Simulation summary

[HSE06@PBE] AlGa5Se6, two-dimensional (2D) nanosheet, both in-plane lattice constants changed by -1.5%: calculated band gap = 3.07 eV
[SCAN] Hg2TeS (R-3m): DOS near EF (about ±0.2 eV) = 0.545 states/eV per atom, Fermi-surface average of vF = 5.573 10⁵ m/s
[PBE+D4] bismuth oxide (P-3m1), under 1.5 GPa: calculated direct gap Eg,dir = 1.498 eV [measured: Bi2O3 (β, tetragonal, P-421c) at ambient pressure: band gap = 2.58 eV]
[GGA-PBEsol] Li2MnCoAs2 (P-4m2), (001) in-plane biaxial strain of -2.4%: magnetic moment = 0.38 μB per atom
[LDA] ruthenium dioxide (P42/mnm), (001) in-plane biaxial strain of +1%: DOS near EF (about ±0.2 eV) = 0.579 states/eV per atom, E_strain = 2.928 meV atom⁻¹, mean in-plane normal stress in the tension-positive convention = 4.406 GPa
[GGA-PBE] 6H-silicon carbide: volume per atom = 10.5 Å^3/atom [measured: volume = 10.36 Å³/atom (6-layer polytype, diffraction)]
[GGA-PBEsol] Mg2InGa3O8 (R-3m): a-axis lattice constant = 5.976 Å, unit-cell edge length c = 15.00 Å, density = 5.377 g/cm^3, avg. NN distance rNN = 2.005 Å, shortest Ga–neighbor distance in the first coordination shell = 2.002 Å, longest Ga–neighbour distance in the first coordination sphere = 2.049 Å
[r²SCAN] Si4GeSn3 (Cmm2), +0.8% biaxial strain in the (001) plane: longest Ge–neighbour distance in the first coordination sphere = 2.639 Å, relative change in the (001) interplanar spacing = -0.649 %